Calculated properties

crystal & space group & system & expt. & functional & remark & result \\
\hline
Be$_{3}$CrSc$_{2}$ & P6$_{3}$/mmc & no spin & - & r2SCAN meta-GGA & - & density 3.45 g/cm³; cohesive energy per atom 3.71 eV/atom; total density of states (TDOS) at E$_{F}$ 0.85 per eV per atom \\
MnZnGe$_{2}$N$_{4}$ & P2$_{1}$ & - & - & r2SCAN meta-GGA & - & density 5.74 g/cm³; E$_{compound}$ − E$_{competing}$ phases 13 meV/atom; cohesive energy per atom 4.31 eV/atom \\
AuAgSe & Fddd & - & - & r2SCAN+rVV10 & - & density 9.45 g/cm³; cohesive energy per atom 3.27 eV/atom; total density of states (TDOS) at E$_{F}$ 0.023 per eV per atom \\
TiNdGe & P4/nmm & - & - & DFT (PBE) & - & formation energy from the elements -0.63 eV/atom \\
rubidium germyl & P2$_{1}$/m & - & - & r2SCAN meta-GGA & - & density 2.83 g/cm³; E$_{compound}$ − E$_{competing}$ phases -36 meV/atom; cohesive energy per atom 2.52 eV/atom \\
PbRh$_{2}$Y & Fm$\bar{3}$m & - & - & DFT (PBE) & - & volume 19.2 Å³ per atom \\
ZnZr2N2Cl4 & Pmm2 & - & - & r2SCAN+rVV10 & - & density 3.66 g/cm³; E$_{compound}$ − E$_{competing}$ phases 57 meV/atom; cohesive energy per atom 5.04 eV/atom \\
rhombohedral antimony(III) iodide & R$\bar{3}$ & - & band gap 2.3 eV & r2SCAN+D4 & - & computed E$_{g}$ 2.30 eV \\
NiK$_{3}$SiO$_{5}$ & C2/m & - & - & r2SCAN meta-GGA & the magnetic order is undecided & largest site-resolved magnetic moment 0.62 μB; spontaneous magnetization 0.07 T; E(lowest non-FM order) − E(FM) 0.0 meV per magnetic atom \\
tungsten(III) fluoride & C2/m & - & - & HSE06+D3 & - & volume 13.2 Å³ per atom \\
BeB2 & F-43m & - & - & HSE06 hybrid DFT & - & computed minimum direct energy gap 1.74 eV \\
brunogeierite (iron(II) orthogermanate) & - & - & ordered moment 3 μB (for Fe, give or take 0.1, in a non-coplanar order with six propagation vectors, by neutron diffraction, on a single crystal) & r2SCAN+U & - & largest site-resolved magnetic moment 3.48 μB; spontaneous magnetization 0.00 T; E(lowest non-FM order) − E(FM) -2 meV per magnetic atom \\
cobalt ferrite & Imma & - & CoFe2O4 (spinel, Fd-3m): density 5.3 g/cm³ & r2SCAN+rVV10 & - & density 5.46 g/cm³; cohesive energy per atom 5.33 eV/atom \\
BaCaSi2O6 & P4/mmm & - & - & r2SCAN meta-GGA & - & compression modulus 219 GPa \\
HfCu$_{3}$LiTe$_{4}$ & P$\bar{4}$3m & - & - & r2SCAN+rVV10 & - & formation energy from the elements -0.52 eV/atom \\
EuBe2P2 & P-3m1, trigonal & - & - & r2SCAN meta-GGA & - & compression modulus 82 GPa \\